{"compound": "(11-20) trigonal Cd2SeTe surface", "space_group": "P3m1, trigonal", "system": "8.9 Å thin film", "method": "TPSS", "IP [eV]": 5.6}
{"compound": "tetragonal Hg5In2Te8", "space_group": "I-4m2, tetragonal", "method": "revPBE+D3", "calculated largest Eg near the Fermi energy [eV]": 0.343, "calculated occupied-unoccupied gap [eV]": 0.343, "expt.": "Hg5In2Te8 (F-43m): band gap = 0.7 eV (298 K)"}
{"compound": "monoclinic HfZr4Nb2N7", "space_group": "C2/m, monoclinic", "method": "DFT-PBE", "volume [Å³/atom]": 12}
{"compound": "monoclinic Ge3Si4", "space_group": "Cm, monoclinic", "system": "neutral point defect Si_{Ge} (site 3 of 6), 42-atom supercell, Si-rich conditions", "method": "DFT (LDA)", "defect formation enthalpy ΔHf [eV]": 0.0}
{"compound": "rhombohedral Sc4O3S3", "space_group": "R32, rhombohedral", "system": "neutral point defect Sc_{i}, 30-atom host supercell", "method": "DFT-PBEsol", "remark": "doubtful: the cell isn't fully relaxed", "calculated largest Eg near the Fermi energy [eV]": 0.798, "calculated occupied-unoccupied gap [eV]": 0.000}
{"compound": "(11-20) wurtzite CdSe surface", "system": "4.3 Å thin film", "method": "GLLB-SC", "calculated band gap [eV]": 3.8, "expt.": "bulk CdSe (P63mc): band gap = 1.73 eV (bulk)"}
{"compound": "rhombohedral RuNi", "space_group": "R-3m, rhombohedral", "system": "neutral point defect Ni_{Ru}, 32-atom host supercell", "method": "DFT-r2SCAN", "mean outward displacement of first-shell atoms from the defect site [Å]": -0.021, "max. displacement of host atoms [Å]": 0.038}
{"compound": "CsCl-type MgRh", "space_group": "Pm-3m", "system": "(110) surface, 10.9 Å film", "method": "DFT-PBEsol", "electronic density of states near the Fermi level (within about 0.2 eV) [states/eV per atom]": 0.816}
{"compound": "(001) CrB-type NbB surface", "system": "4.7 Å thin film", "method": "vdW-DF-C09", "electronic density of states near the Fermi level (within about 0.2 eV) [states/eV per atom]": 0.377}
{"compound": "Mg2ZnCd3O6", "space_group": "Cm", "method": "DFT-PBEsol", "E_f [eV per atom]": -1.6}
{"compound": "Sn8Se5S3", "space_group": "Cm", "method": "MACE-MPA-0 (machine-learned potential)", "remark": "doubtful: it includes the strain energy of another functional's geometry", "mixing energy relative to SnS and SnSe in the Pnma structure [meV/atom]": 3.126}
{"compound": "(110) CdTe surface", "system": "11.4 Å thin film", "method": "DFT-PBEsol", "IP [eV]": 5.2, "expt.": "ionisation energy = 5.8 eV ((110) face)"}